With MEAM (force field), we obtain for L10 CoNi (P4/mmm) (at 5 GPa) a mean atomic volume of 10.8 Å3/atom. With DFT-PBEsol, we obtain for monoclinic ScInO3 (Cc, no. 9) a mean atomic volume of 11.8 Å3/atom. Calculations on orthorhombic MnPdCo2Ni4 (Pmm2, no. 25) with DFT-PBEsol yield a mean atomic volume of 11.1 Å3/atom. Calculations on ScAlN2 (P-6m2) with DFT (LDA) yield a mean atomic volume of 11.4 Å3/atom. Calculations on rhombohedral ordered Cd0.4Zn0.6Te (R3m, no. 160) with Stillinger-Weber (force field) yield a mean atomic volume of 30.5 Å3/atom. With PET-MAD-S 1.6+D3(BJ) (machine-learned potential), we obtain for Li2PNbS6 (R3) (+1% uniaxial strain along [1-100]) a mean atomic volume of 20.9 Å3/atom. With PBE+D3(BJ), we obtain for orthorhombic CdSn3O4 (Pmm2, no. 25) (under 4.5 GPa) a mean atomic volume of 15.6 Å3/atom. With DFT-PBEsol, we obtain for Pd (Fm-3m) a mean atomic volume of 14.6 Å3/atom. In the lab, it shows a volume of 14.71 Å³/atom (diffraction).